Simulation summary

r2SCAN+rVV10 run on Na2Cu2WO6 (C2/m) finished: calculated smallest direct gap = 1.638 eV
HSE06@PBE run on Au1 Bi1 F4 (Cmmm) finished: calculated smallest direct gap = 1.814 eV
HSEsol run on As3 Ga2 In1 (Imm2) finished: calculated smallest direct gap = 0.832 eV
GGA-PBE run on zirconium disulphide, nanosheet finished: calculated smallest direct gap = 1.688 eV
HSE06@PBE run on Cd3HgTe4 (P3m1) finished: calculated smallest direct gap = 0.860 eV [measured: Cd0.75Hg0.25Te (alloy, F-43m): optical gap 1.15 eV (film, electrodeposited as x = 0.72, annealed at 300 C with Hg loss, optical absorption)]
HSE06@PBE run on zincblende aluminum monophosphide finished: calculated smallest direct gap = 3.972 eV [measured: smallest direct gap 3.6 eV (298 K)]
LDA run on B2 caesium bromide finished: calculated smallest direct gap = 4.623 eV [measured: band gap 7.3 eV]
r2SCAN+rVV10 run on Al2 Ga1 In2 Sb5 (R3m), under uniaxial strain of +1% in the [1-100] direction (remark: doubtful: the gap is so narrow that the bands may be crossed or inverted) finished: calculated smallest direct gap = 0.022 eV
GGA-PBEsol run on Fe2 Hf1 Mo1 Sb2 (R3m) finished: calculated smallest direct gap = 0.443 eV
HSE06 run on Cu1 Na1 Se1 (P4/nmm) finished: calculated smallest direct gap = 1.257 eV
PBE0@PBE run on α-sodium aluminum dioxide, under uniaxial strain of +1% in the [1-100] direction, other dimensions fixed finished: calculated smallest direct gap = 7.084 eV
PBE+D3(BJ) run on sodium orthoplumbate (P-1), using the Na4SnO4 cell parameters finished: calculated smallest direct gap = 1.476 eV
HSE06@PBE run on S1 Se1 Zn2 (Cm), ε_biax = +0.5% in the (100) plane finished: calculated smallest direct gap = 2.747 eV
HSE06@PBE run on GeSiC2 (P3m1) finished: calculated smallest direct gap = 4.103 eV
GFN1-xTB (tight binding) run on C8 Si7 Sn1 (P3m1) finished: calculated smallest direct gap = 2.538 eV
GGA-PBEsol run on Cl3 Cs1 Cu2 (Cmcm) finished: calculated smallest direct gap = 1.938 eV [measured: Cl3 Cs1 Cu2 (Cmcm): optical gap 4.33 eV (film, 90 K, optical absorption)]
r2SCAN+SOC run on α-CsSnI3 (Pm-3m), +0.8% uniaxial strain along [001] (remark: doubtful: the gap is so narrow that the bands may be crossed or inverted) finished: calculated smallest direct gap = 0.144 eV
PBEsol0 run on Mo3 Se8 W1 (Pmm2), applied [100]–[010] shear of +2.4% finished: calculated smallest direct gap = 2.213 eV
LDA run on zinc-blende CdSe (F-43m) finished: calculated smallest direct gap = 0.407 eV [measured: band gap 1.7 eV (sphalerite, 300 K, direct)]
HSE06@PBE run on As1 B1 Ga1 N1 (P-6m2) finished: calculated smallest direct gap = 1.087 eV
GGA-PBE run on gallium chloride, nanosheet finished: calculated smallest direct gap = 3.837 eV
HSE06@PBE run on Al2 Ga1 In1 N4 (I-4), at 5 GPa finished: calculated smallest direct gap = 3.479 eV
PBE+D3(BJ) run on Cd1 Hg1 S3 Zn1 (P3m1) finished: calculated smallest direct gap = 0.698 eV
PBE0 run on CdI2-type hafnium(IV) selenide, applied [11-20]–[0001] shear of +2.4% finished: calculated smallest direct gap = 2.860 eV [measured: unstrained HfSe2 (1T, P-3m1): smallest direct gap 2.02 eV (reflectivity)]